Benchmark for Eu3Ir4Ge4 (I-43m)

Lattice constant a: calculated: PBE+U 7.746 Å | experiment: 7.658 Å (diffraction)